We ran r²SCAN on Se8SnTi3 (P-4) and found that its reciprocal of the direction-averaged inverse hole effective mass is 1.329 m_e.
Experiment gives SiC (3-layer polytype, F-43m) a highest zone-centre phonon of 795 cm⁻¹ (Raman). When carborundum (Fmmm) is calculated with PET-MAD-S 1.6 (machine-learned potential) (remark: without LO-TO splitting), the highest Γ-point phonon frequency is 1158 cm^-1.
When B4N3P (Amm2) is calculated with vdW-DF-cx (remark: doubtful: it includes the strain energy of another functional's geometry), the formation energy per atom is -0.69 eV per atom.
We ran PET-OMAD-S+D3(BJ) (machine-learned potential) on AlGa5Sb6 (P3m1) (+1.5% biaxial strain in the (11-20) plane) and found that its energy relative to the unstrained structure is 4.134 meV/atom and its average in-plane normal stress (+ tensile, − compressive) is 1.569 GPa.
We ran PBEsol on B2In2W (Imm2) (on the lattice of WAl2B2) (remark: doubtful) and found that its DOS within ~0.2 eV of E_F is 0.076 states/eV per atom.
When CsF6KNi (F-43m) is calculated with PBEsol, the lowest zone-center optical phonon frequency (negative if imaginary) is 66.80 cm^-1.
When ordered Hf0.75Zr0.25O2 (P-1) is calculated with PBEsol0, the calculated band gap E_g is 6.82 eV.
When HgZnSTe (Pmm2) (+0.8% biaxial strain in the (001) plane) is calculated with Stillinger-Weber (force field), the atomic volume is 26.6 A^3/atom.
We ran PET-OMat-S (machine-learned potential) on ordered Co2Ge0.5Si0.5 (P-6m2) and found that its formation energy per atom is -0.22 eV per atom.
When Ti2CoAuP2 (Pmn21) is calculated with PBE, the density ρ is 8.033 g/cm3, the average nearest-neighbor distance ⟨d_NN⟩ is 2.425 Å, the a is 3.480 Å, the b lattice parameter is 6.715 Å, the c lattice constant is 7.318 Å and the mean radius of the first coordination shell around the titanium site is 2.894 Å.
When unstrained GaSb (zincblende, F-43m) is measured, the band gap is 0.75 eV (300 K). When cubic gallium(III) antimonide (+1% uniaxial strain along [111]) is calculated with PBE0, the calculated lowest direct band-gap energy E_dir is 0.879 eV.
We ran LDA on NiGe (Pnma) (on the lattice of NiSi) and found that its DOS within ~0.2 eV of E_F is 0.229 states/eV per atom.
When MoNbS4 (Cmmm) is calculated with PBE, the atomic volume is 19.7 A^3/atom.
Experimentally, TlCl (Pm-3m) has a transverse speed of sound of 1.159 km/s (CsCl type, 298 K, Hill average from single-crystal constants, ultrasonic pulse) and a Debye temperature of 126 K (cubic, single crystal). When thallous chloride (Pm-3m) is calculated with PBE, the transverse elastic wave velocity in the polycrystal is 1.091 km s⁻¹ and the θ_D from the mean sound velocity is 118.0 K.
We ran MACE-MPA-0 (machine-learned potential) on CHfTaW (P-6m2) (remark: without LO-TO splitting) and found that its highest Γ-point phonon frequency is 474 cm^-1.
We ran PBE on zinc hexafluorostannate (Pm) (-1.5% biaxial strain in the (100) plane) and found that its longest center-to-vertex distance in the Zn coordination polyhedron is 2.091 Å and its relative change in the (100) interplanar spacing is 0.369 %.
When hcp metallic silver (P63/mmc) (+1.5% biaxial strain in the (0001) plane) is calculated with PBE, the relative change in the (0001) interplanar spacing is -1.196 %.
When MoRu3Si3Zr2 (Amm2) is calculated with r2SCAN+rVV10 (remark: doubtful: it includes the strain energy of another functional's geometry), the formation energy per atom is -0.80 eV per atom.
We ran r2SCAN+D3(BJ) on ordered CdS0.5Se0.5 (P-4m2) and found that its calculated lowest direct band-gap energy E_dir is 1.254 eV.
We ran PBEsol on TiVO4 (Pc) (-1.5% biaxial strain in the (010) plane) and found that its net magnetization is 0.17 μB per atom.
We ran MACE-MPA-0 (machine-learned potential) on Hf4AgCu (C2/m) (remark: without LO-TO splitting) and found that its highest Γ-point phonon frequency is 154 cm^-1.
We ran LDA on Fe3NiB2 (Fmm2) and found that its net magnetization is 0.84 μB per atom.
When Mo3ReS7Se (P3m1) (-1% biaxial strain in the (0001) plane) is calculated with PBE+D3(BJ), the relative change in the (0001) interplanar spacing is 0.494 %.
We ran PBEsol on C4Co4SrY (F222) (-1% biaxial strain in the (001) plane) and found that its DOS within ~0.2 eV of E_F is 0.687 states/eV per atom, its energy relative to the unstrained structure is 2.126 meV/atom and its average in-plane normal stress (+ tensile, − compressive) is -2.955 GPa.